DFT results

We ran hybrid DFT (HSE06) on WOS2 in Pmn21, orthorhombic and found that its computed band-gap energy is 1.49 eV.
When In2Hf2N in P-3m1, trigonal is calculated with DFT (r2SCAN), the computed band-gap energy is 0.00 eV.
When Ba2ZnN2 in I4/mmm is calculated with r2SCAN+rVV10, the computed band-gap energy is 0.66 eV.
When Cs6LaSc(AsO4)4 in C2/m is calculated with hybrid DFT (HSE06), the computed band-gap energy is 5.67 eV.
As measured, ZnIn2S4 (hexagonal, P63mc) has a band gap of 2.4 eV (powder, UV-vis diffuse reflectance). When ZnIn2S4 in P21/m is calculated with hybrid DFT (HSE06), the computed band-gap energy is 2.48 eV.
We ran r2SCAN+rVV10 on AuLuSi in P-6m2, hexagonal and found that its computed band-gap energy is 0.00 eV.
When cubic spinel zinc gallate is calculated with DD-r2SCANH with spin-orbit coupling, the computed band-gap energy is 5.64 eV.
Experimentally, LaOI (P4/nmm) has a band gap of 4.82 eV (powder, diffuse reflectance). We ran DD-RSH-CAM with spin-orbit coupling on LaOI (lanthanum oxyiodide) in P4/nmm, tetragonal and found that its computed band-gap energy is 5.25 eV.
In the lab, CuN3 (I41/a) shows a band gap of 4.17 eV. We ran hybrid DFT (HSE06) on CuN3 in Cmcm and found that its computed band-gap energy is 2.17 eV.
We ran hybrid DFT (HSE06) on GaAg9Te2S4 in P213, cubic and found that its computed band-gap energy is 1.05 eV.
We ran hybrid DFT (HSE06) on Ag2CeBa2S5 in C2/m, monoclinic and found that its computed band-gap energy is 1.42 eV.
We ran hybrid DFT (HSE06) on TlBiP2O8 in Pm, monoclinic and found that its computed band-gap energy is 1.32 eV.
When antiperovskite SnBa3O is calculated with r2SCAN+rVV10, the computed band-gap energy is 0.00 eV.
Experimentally, LaF3 (P-3c1) has a band gap of 9.7 eV. When LaF3 (lanthanum fluoride) in P-3c1, trigonal is calculated with hybrid DFT (HSE06), the computed band-gap energy is 9.83 eV.
We ran hybrid DFT (HSE06) on YSrAsS in R3m, rhombohedral and found that its computed band-gap energy is 1.10 eV.
We ran hybrid DFT (HSE06) on PbTiO3 in Fd-3m and found that its computed band-gap energy is 0.00 eV.